We ran GGA-PBEsol on CsRbGe2Cl6 (space group P4/mmm) and found that its cell volume per atom is 28 Å³ per atom.
When Mo3Sb2 (space group R-3m) is calculated with GGA-PBE, the cell volume per atom is 20 Å³ per atom.
We ran GGA-PBE on HfTiTa2Si8 (space group Pm) and found that its cell volume per atom is 15 Å³ per atom.
When ThPb (space group R-3m) is calculated with PET-MAD-S 1.6 (machine-learned potential), the cell volume per atom is 31 Å³ per atom. When ThPb (I41/amd) is measured, the volume is 29.15 Å³/atom (diffraction).
When zinc-blende GaN (space group F-43m) is calculated with PET-OMat-S (machine-learned potential), the cell volume per atom is 12 Å³ per atom. In the lab, GaN (P63mc) shows a volume of 11.52 Å³/atom (diffraction).
When calcite-type ZnCO3 is calculated with CHGNet 0.3.0 (machine-learned potential), the cell volume per atom is 10 Å³ per atom. As measured, ZnCO3 (R-3c) has a volume of 9.39 Å³/atom (diffraction).
When V4CN3 (space group Pm-3m) (pressurized to 7.5 GPa) is calculated with GGA-PBEsol, the cell volume per atom is 8 Å³ per atom.
When Ga3AlAsP2Sb (space group Pmm2) is calculated with r2SCAN meta-GGA, the cell volume per atom is 23 Å³ per atom.
We ran DFT-LDA on B2NP (space group P-6m2) (pressurized to 1 GPa) and found that its cell volume per atom is 12 Å³ per atom.
When AgCuCl2 (space group P3m1) is calculated with r2SCAN meta-GGA, the cell volume per atom is 22 Å³ per atom.
We ran PBE+U on KVRe2O8 (space group P-3m1) and found that its cell volume per atom is 18 Å³ per atom.
We ran PET-OMat-S (machine-learned potential) on MgCu3O4 (space group Pm) and found that its cell volume per atom is 12 Å³ per atom.